Al7NAs6 in #146, Mg(Al) (site 1 of 3), sublattice concentration 1/21 by r2SCAN (remark: doubtful) => net spin magnetic moment per cell 0.950 Bohr magnetons
RbLiRhF6(11-20) slab in #149, 10.5-Å-thick slab by r2SCAN+rVV10 => net magnetic moment μ 0.11 μB per atom
La3Ni7Cu2 in C2/m, (100) surface, 12.3 Å film by LDA => E_vac − E_F 3.62 eV
Mg4SeSTe2 in #82 by HSE06 => enthalpy of formation -1.24 eV/atom
YAgSSe(0001) slab in #166, 10.9-Å-thick slab by HSE06 => VBM depth below vacuum 6.70 eV
4H-SiC, Li(Si) (site 1 of 2), sublattice concentration 1/16 by r2SCAN (remark: doubtful: the moment doesn't fit the electron count, so bands are partly filled on this k-mesh) => net spin magnetic moment per cell 1.812 Bohr magnetons, highest spin magnetic moment among all atomic sites 0.225 Bohr magnetons
Sc6ZrS8 in Fm-3m, neutral Sc vacancy, 30-atom cell, from the pure elements by r2SCAN => defect formation energy 1.73 eV
LaTiO3 in #12 by OFR2 => computed bandgap energy 0.00 eV; vs measured: LaTiO3 (Pnma): band gap = 0.2 eV (300 K, optical conductivity)
LiSr3Ru2O9 in #147, Ca(Sr) (site 1 of 2), sublattice concentration 1/9 by r2SCAN+SOC (remark: doubtful: it includes the strain energy of another functional's geometry) => substitution energy E_sub 0.49 eV
chalcopyrite ZnSiAs2 in #122, Mn(Si), sublattice concentration 1/10 by HSE06 => computed largest eigenvalue gap in the neighborhood of the Fermi level 1.217 eV, computed energy gap between occupied and unoccupied states 0.000 eV, net spin magnetic moment per cell 3 Bohr magnetons, highest spin magnetic moment among all atomic sites 4.047 Bohr magnetons; vs measured: undoped ZnSiAs2 (I-42d): band gap = 1.74 eV
Sc2InS, (11-20) film, about 9 Å thick (on the ordered crystal's own axes), with O for the outermost S by r2SCAN => E_vac − E_F 2.92 eV
TaCrN(10-10) slab in #157, 4.4-Å-thick slab by r2SCAN => net magnetic moment μ 0.87 μB per atom
FeBi2SnO6(010) slab in #14, 12.0-Å-thick slab by HSE06 => γ_surf 0.63 J m-2
Si4C3Sn in #160, neutral V(Si) (next to 4 C), simulation box of 32 atoms by GFN1-xTB (tight binding) => DOS near E_F (about ±0.4 eV) 0.313 states/eV per atom
BaMgAgGa in #160 by PBEsol (remark: without LO-TO splitting) => highest Γ-point phonon frequency 267 cm^-1
TiMo2Ga2(100) slab in #127, 13.3-Å-thick slab by HSE06 => E_vac − E_F 4.19 eV
BaScAgSe3 in #11 by HSE06 => crystallographic density D_x 5.605 g/cm³, mean nearest-neighbour distance 2.758 Å, lattice parameter a 8.345 Å, lattice constant b 4.149 Å, unit cell dimension c 9.445 Å, lattice angle β of the conventional cell 107.3 °
RuCo3(10-10) slab in #164, 4.4-Å-thick slab by SevenNet-0 (machine-learned potential) => γ_surf 2.11 J m-2
TaW3(010) slab in #71, 9.0-Å-thick slab by rMS-RPBEl (remark: doubtful: it includes the strain energy of another functional's geometry) => γ_surf 3.28 J m-2
PtSnNb2S8 in #6, two-dimensional structure, 1-layer-thick film by optB88-vdW (remark: doubtful: it includes the strain energy of another functional's geometry) => enthalpy of formation -0.71 eV/atom
WMo3S2Te6 in #25, neutral S(Te) (site 2 of 3), supercell size: 24 atoms, reference: pure elements by HSE06 (remark: doubtful: it includes the strain energy of another functional's geometry) => defect formation energy -0.62 eV
RuO2 in P42/mnm by HSE06 => DOS near E_F (about ±0.4 eV) 0.232 states/eV per atom
TaNb2Mo4W4 in #12 by r2SCAN => mean atomic volume 16.3 Å³ per atom
Na2PtS2(100) slab in #36, 5.3-Å-thick slab by PBEsol => E_vac − E_F 4.20 eV
SrSn2Se3, (010)-oriented film, slab thickness of about 11 Å, indexed in the ordered cell, Se atoms nearest the surface replaced with S by r2SCAN (remark: doubtful: this method may have relaxed the cell to another structure than the given one) => electron affinity (EA) 3.43 eV
Mg2ScZn(100) slab in #139, 11.3-Å-thick slab by SOGGA (remark: doubtful: it includes the strain energy of another functional's geometry) => γ_surf 1.24 J m-2
CaLa2Zn(001) slab in #71, 18.4-Å-thick slab by vdW-DF-cx => E_vac − E_F 2.68 eV
InSn2Sb(110) slab in #122, 7.0-Å-thick slab by r2SCAN => DOS near E_F (about ±0.2 eV) 0.222 states/eV per atom
D019 MoIr3 by LDA => DOS near E_F (about ±0.4 eV) 0.638 states/eV per atom
YbPt3 in Pm-3m, (111) surface, 4.7 Å film by r2SCAN => computed bandgap energy 0.00 eV
AcZnPO in #166 by PBEsol => lattice parameter a 4.088 Å, unit cell dimension c 32.03 Å
Ag7Cu in #123, neutral B(i), simulation box of 32 atoms by SG4 => DOS near E_F (about ±0.4 eV) 0.281 states/eV per atom